{"formula": "hexagonal silicon carbide", "sg": "P6_3mc", "case": "(0001) biaxial strain, ε = +0.5%", "expt.": "unstrained SiC (3C, F-43m): smallest direct gap 5.8 eV (X5v-X1c critical point transition, assigned with band calculation, reflectivity)", "xc": "HSE06@PBE", "calculated lowest direct bandgap [eV]": 4.133}
{"formula": "tetragonal InPS4", "sg": "I-4", "case": "(100) biaxial strain, ε = +1.5%", "expt.": "unstrained InPS4 (I-4): band gap 3.44 eV", "xc": "LDA", "calculated lowest direct bandgap [eV]": 2.257}